Simulation summary

| crystal | space group | case | functional | remark | calculated lowest direct bandgap [eV] | experiment |
|---|---|---|---|---|---|---|
| ordered Si0.5Sn0.5 | R-3m, no. 166 | - | HSE06@PBE | - | 0.946 | - |
| tungsten trisulfide (WS3) | P4/ncc, no. 130 | - | DFT-PBEsol | - | 0.929 | - |
| ordered AlTe0.25Se0.25S0.5 | P3m1, no. 156 | - | PBE+D3(BJ) | - | 1.130 | - |
| GeLa2MgO6 | P4/mmm, no. 123 | - | HSE06@PBE | - | 4.870 | - |
| strontium aluminum hafnium oxide SrAl2HfO6 | R32, no. 155 | - | DFT (LDA) | - | 3.797 | - |
| Ga2AlSb3 | I-4m2 | - | GW (G0W0@PBE) | - | 0.768 | - |
| Hf3TiO8 | Pmmm | - | DFT-PBEsol | - | 1.665 | - |
| AsGaIn2Sb2 | Pmn21, no. 31 | +2.4% uniaxial strain along [100] | r2SCANh | - | 0.531 | - |
| marcasite-type RuP2 | Pnnm | +2% uniaxial strain along [100] | DFT (LDA) | - | 0.930 | - |
| ordered Si0.5Ge0.5 | R-3m, no. 166 | +2% uniaxial strain along [11-20] | GW (G0W0@PBE) | - | 1.157 | - |
| Cs2SnGeI6 | P4/m | - | DFT-PBEsol | - | 0.164 | Cs2SnGeI6 (alloy, R3m): band gap 1.5 eV (film, optical absorption) |
| CuAu-ordered GaP0.5As0.5 | - | - | DFT-PBEsol | - | 1.047 | GaP0.5As0.5 (alloy, F-43m): smallest direct gap 2.04 eV (polycrystal, 1e+17 carriers per cm³, 300 K, electroreflectance) |
| scandium titanium oxide Sc2Ti2O7 | Fd-3m, no. 227 | on the lattice of Yb2Ti2O7 | MS2 | - | 2.798 | - |
| 1T-tin diselenide | P-3m1, no. 164 | -0.5% biaxial strain in the (0001) plane | HSE06@PBE | - | 1.598 | unstrained SnSe2 (CdI2 type, P-3m1): smallest direct gap 1.97 eV (single crystal, 77 K, allowed direct transitions, optical absorption edge) |
| orthorhombic germanium monosulfide | Pnma, no. 62 | +2.4% biaxial strain in the (100) plane | HSE06@PBE | - | 2.157 | unstrained GeS (Pnma): smallest direct gap 1.59 eV (single crystal, 295 K, photoreflectance) |
| ordered Hf0.5Ti0.5S2 | I-4m2, no. 119 | +1.5% biaxial strain in the (100) plane, other dimensions held | HSEsol | - | 1.008 | - |
| wurtzite cadmium oxide | P63mc, no. 186 | - | DFT-HSE06 | - | 1.122 | CdO (Fm-3m): smallest direct gap 2.22 eV (polycrystal, optical, degenerate n-type, annealed at 800 C, Burstein shifted, photocurrent spectroscopy) |
| lead hafnate (PbHfO3) | R3m, no. 160 | - | HSE06@PBE | - | 4.101 | PbHfO3 (perovskite, Pbam): band gap 3.4 eV (optical measurement) |
| BiSb3Se3Te3 | - | sheet | DFT-r2SCAN | - | 1.168 | - |
| potassium copper oxide KCu3O2 | R-3m, no. 166 | at 2.5 GPa | HSE03 | - | 2.804 | - |
| La2P2TeZn | P-6m2, no. 187 | +1.5% biaxial strain in the (0001) plane | PBE0@PBE | - | 3.202 | - |
| MgZnO2 | P3m1 | - | r2SCAN+D4 | - | 3.002 | MgZnO2 (alloy, P63mc): band gap 4.5 eV (film) |
| ordered W0.5Mo0.5S1.5Se0.5 | P3m1, no. 156 | - | DFT-r2SCAN | - | 1.227 | - |
| ordered Ge0.5Si0.5O2 | Cmmm, no. 65 | +2.4% uniaxial strain along [001] | rSCAN | - | 3.616 | - |
| rubidium lutetium selenide RbLuSe2 | R-3m, no. 166 | +3% uniaxial strain along [0001] | DFT-HSE06 | - | 3.191 | - |
| Hg6S5Se | P3m1, no. 156 | - | r2SCAN0 | - | 0.824 | - |
| Cl2Li5PS4 | Amm2, no. 38 | -1.5% uniaxial strain along [010] | DFT-HSE06 | - | 3.991 | - |
| yttrium scandium aluminum nitride YSc4AlN6 | Cm, no. 8 | - | DFT (LDA) | doubtful: the gap is so narrow that the bands may be crossed or inverted | 0.354 | - |
| MgPbSeTe | P3m1, no. 156 | - | PBE0@PBE | - | 3.078 | - |
| BaSrTi2O6 | Fm-3m | +1.5% biaxial strain in the (001) plane | DFT-PBEsol | - | 1.713 | BaSrTi2O6 (alloy, Pm-3m): smallest direct gap 3.96 eV (film, optical transmittance) |
| ordered K1.5Li1.5Bi | P-6m2, no. 187 | - | HSE06+D4 | - | 0.624 | - |
| ordered Cd0.75Zn0.25S0.25Se0.75 | Cm, no. 8 | - | DFT-PBE | - | 0.541 | - |